First-principles data

| Compound | Symmetry | System | Theory | Remark | Result | experimental value |
|---|---|---|---|---|---|---|
| Zr<sub>5</sub>WZn<sub>2</sub> | I4/mmm, #139 | - | r²SCAN | - | formation energy from the elements -0.1 eV atom⁻¹ | - |
| ordered LaCuAl<sub>0.5</sub>In<sub>0.5</sub>Ga<sub>2</sub> | Pmm2, #25 | +0.75% biaxial strain parallel to (100) | mBEEF | doubtful: the cell isn't fully relaxed | volume 20 Å³/atom | - |
| Co<sub>2</sub>Cu<sub>5</sub> | R-3m, #166 | - | EAM (force field) | - | elastic stiffness constant C<sub>44</sub> 44.66 GPa; Hill-averaged Poisson ratio 0.330; longitudinal sound speed in the polycrystalline material 4.870 km/s; transverse elastic wave velocity in the polycrystal 2.452 km/s; Debye temperature Θ<sub>D</sub> from the average sound velocity 361.3 K | - |
| Y<sub>4</sub>Au<sub>3</sub>Sb | I4/mmm, #139 | - | PET-MAD-S 1.6 (machine-learned potential) | - | K<sub>0</sub> 76 GPa | - |
| ordered Ga<sub>0.8</sub>Al<sub>0.2</sub>P<sub>0.4</sub>As<sub>0.6</sub> | Imm2, #44 | -1.2% biaxial strain parallel to (010) | r²SCAN | doubtful | imaginary part of the refractive index at 589 nm 0.090 | - |
| ThCr2Si2-type SmCo₂P₂ | - | -1.6% uniaxial strain along [001] | SevenNet-0 (machine-learned potential) | - | elastic strain energy 1.071 meV per atom; applied uniaxial stress (σ > 0 for tension) -1.556 GPa | - |
| CrCoPt<sub>2</sub> | P4/mmm, #123 | +1.5% biaxial strain parallel to (001) | HSE06 | doubtful: the cells may be in different spin or electronic states, so their differences needn't come from the stated change | density of states N(E) averaged over approximately E<sub>F</sub> ± 0.2 eV 0.611 states/eV per atom; spin polarization P close to the Fermi level 5.40 %; maximum local spin moment 3.494 μ_B; elastic strain energy 67.06 meV per atom; mean in-plane normal stress in the tension-positive convention 3.397 GPa | - |
| HfZnGa | P6<sub>3</sub>/mmc, #194 | - | PET-OMat-S (machine-learned potential) | - | volume 17 Å³/atom | - |
| monoclinic Cu₂ZnGeS₂Se₂ | C2 | - | r²SCAN | - | formation energy from the elements -0.5 eV atom⁻¹ | - |
| SnSc<sub>2</sub>Se<sub>2</sub>Te<sub>2</sub> | Imm2, #44 | - | GAM | doubtful | directionally averaged hole effective mass (harmonic mean) 0.199 m₀ | - |
| VAu<sub>2</sub> | Cmcm, #63 | -4.5% uniaxial deformation along [100] | r²SCAN | - | net magnetic moment μ 0.0 μB per atom | - |
| anatase (titanium(IV) oxide) | - | - | rSCAN | doubtful: it includes the strain energy of another functional's geometry | relative energy vs. the Pbcn polymorph -7.83 meV per atom | - |
| orthorhombic germanium(II) sulfide | - | - | r²SCAN | - | directionally averaged hole effective mass (harmonic mean) 1.031 m₀; median photon energy of the optical transitions 4.416 eV | hole mass 1.59 m_e (orthorhombic layered, along b, 77 K, ARPES) |
| SrCaIrRh<sub>3</sub> | R3m, #160 | - | vdW-DF | - | calculated E<sub>g</sub> 0.0 eV | - |
| FeCo5Pd | R3m | - | PET-OMat-S (machine-learned potential) | - | formation energy from the elements 0.1 eV atom⁻¹ | - |
| Pt<sub>5</sub>Ni<sub>4</sub>Au | P4/mmm, #123 | - | PBEsol | - | density of states N(E) averaged over approximately E<sub>F</sub> ± 0.2 eV 1.388 states/eV per atom; spin polarization P close to the Fermi level -37.53 %; maximum local spin moment 0.667 μ_B; MAE (positive for easy axis) 0.361 meV per atom; volumetric magnetocrystalline anisotropy K<sub>mc</sub> (positive for easy axis, negative for easy plane) 4.301 MJ/m³; μ<sub>orb</sub> of the most magnetic element 0.017 μ_B | - |